| crystal | space group | system | method | remark | average volume per atom [Å³ per atom] | measured |
|---|---|---|---|---|---|---|
| CaAuBi | P6_3/mmc | - | hybrid DFT (HSE06) | - | 27 | CaAuBi (F-43m): volume = 26.80 Å³/atom (diffraction) |
| BaZrPbO5 | C2/c | +1% biaxial strain in the (100) plane | DFT-PBEsol | - | 17 | - |
| Ba2PrRuO6 | I4/mmm | - | DFT-PBEsol | - | 14 | - |
| ordered RbZn0.5Cd0.5As | P-4m2 | - | DFT (r2SCAN) | - | 28 | - |
| Ti4CoCu8Al3 | P4/mmm | - | EAM (force field) | doubtful: it relaxed to a cell whose proportions differ from the given one's by over 8% | 14 | - |
| LaIr2Zn2 | I4/mmm | - | HISS | - | 19 | - |
| ordered Sr0.5Ca0.5ZrO3 | P4/mmm | - | DFT (r2SCAN) | - | 14 | - |
| TaNbS5 | Immm | - | DFT (r2SCAN) | - | 25 | - |